Computed values

r2SCAN meta-GGA gives rhombohedral Ba4TiRu3O12 (barium titanium ruthenium oxide) (space group R-3m) a volume of 13 Å³/atom.

optB88-vdW gives half-Heusler InLiGe a volume of 22 Å³/atom.

TM gives SnGeSe2 (space group C2/m) (-2% uniaxial strain along [0001]) a volume of 24 Å³/atom.

HSE06 hybrid DFT predicts that Zn7HgSe7Te (space group P3m1) (-1% uniaxial strain along [0001]) has a volume of 24 Å³/atom.

r²SCAN50+SOC gives monoclinic KLiCdO2 (potassium lithium cadmium oxide) (space group C2/m) a volume of 15 Å³/atom.

r2SCAN meta-GGA predicts that rhombohedral Ag3CuF8 (silver copper fluoride) (space group R-3m) has a volume of 13 Å³/atom.

rMS-RPBEl predicts that trigonal PtAuPb2 intermetallic (space group P-3m1) has a volume of 24 Å³/atom.

MACE-MPA-0 (machine-learned potential) predicts that Mg2NiGaO6 (space group R3) (+0.5% biaxial strain in the (0001) plane) has a volume of 10 Å³/atom.

HSE06+D3 predicts that monoclinic Cu3Al2GaSe6 (copper aluminum gallium selenide) (space group C2) has a volume of 21 Å³/atom.

PET-MAD-S 1.6+D3(BJ) (machine-learned potential) gives monoclinic SrBaNH (space group Cm) ((010) biaxial strain, ε = -1%) a volume of 21 Å³/atom.

r2SCAN meta-GGA predicts that orthorhombic B7N3P3As (space group Imm2) (at p = 8 GPa) has a volume of 9 Å³/atom.

DFT (PBEsol) gives Sc4PtInAlGa (space group R3m) a volume of 19 Å³/atom.

rVV10 predicts that CTe2 (space group P-3m1) has a volume of 22 Å³/atom.

LAK predicts that YAu2GaAl (space group P4/nmm) has a volume of 20 Å³/atom.

r2SCAN meta-GGA predicts that monoclinic HfGe2Si3N8 (space group Pm) has a volume of 12 Å³/atom.

r²SCAN+D3(BJ) gives C4H9PO4S (space group Pc) (+3% uniaxial strain along [001]) a volume of 11 Å³/atom.

DFT (PBEsol) gives rhombohedral Pb3Sn2O7 (lead tin oxide) (space group R-3c) a volume of 22 Å³/atom.

As measured, unstrained AgInS2 (I-42d) has a volume of 24.16 Å³/atom (diffraction). HSE06 hybrid DFT predicts that chalcopyrite silver indium sulfide (space group I-42d) ((001) biaxial strain, ε = +0.75%) has a volume of 25 Å³/atom.

PET-OMat-S (machine-learned potential) predicts that triclinic Pd10SeS7 (space group P1) (+2% [010] uniaxial strain) has a volume of 17 Å³/atom.

HSE06 hybrid DFT predicts that orthorhombic Sn6SiGe3 (space group Imm2) (at p = 2 GPa) has a volume of 29 Å³/atom.

DFT (PBEsol) gives orthorhombic AgCu4CoSn2 intermetallic (space group Pmm2) ((010) biaxial strain, ε = -1%) a volume of 14 Å³/atom.

r2SCAN meta-GGA gives rhombohedral Ni2Se3 (nickel selenide) (space group R-3) a volume of 17 Å³/atom.

EAM (force field) predicts that monoclinic Fe5Co2 intermetallic (space group C2/m) (-1.5% [010] uniaxial strain) has a volume of 11 Å³/atom.

rev-vdW-DF2 gives MgCu2F12 (space group P-4m2) (at 2 GPa) a volume of 13 Å³/atom.

DFT (PBEsol) gives trigonal IrBaGeO6 (space group P312) ((0001) biaxial strain, ε = +1%) (remark: doubtful) a volume of 15 Å³/atom.

DFT (PBEsol) predicts that tetragonal Fe7Co5MnNi intermetallic (space group P4mm) has a volume of 11 Å³/atom.

SevenNet-0 (machine-learned potential) gives orthorhombic PdNiPtSi2 (palladium nickel platinum silicide) (space group Pmc21) ((100) biaxial strain, ε = -1.2%) (remark: doubtful: it relaxed to a cell whose proportions differ from the given one's by over 8%) a volume of 13 Å³/atom.

DFT (PBEsol) gives tetragonal Fe5CoPd2Ni2 intermetallic (space group P4/mmm) a volume of 12 Å³/atom.

DFT (PBEsol) predicts that tetragonal RbMg4Bi3 intermetallic (space group P4/mmm) has a volume of 32 Å³/atom.

In experiments on S (Fddd), the volume is 25.78 Å³/atom (diffraction). DFT-LDA gives S (space group Pm-3m) a volume of 16 Å³/atom.

SevenNet-l3i5 (machine-learned potential) gives tetragonal Ti3VMo4Pd4 intermetallic (space group I4mm) a volume of 16 Å³/atom.

PET-MAD-S 1.6 (machine-learned potential) gives Ti3MoAl2 (space group P4/mmm) (at 4 GPa) a volume of 16 Å³/atom.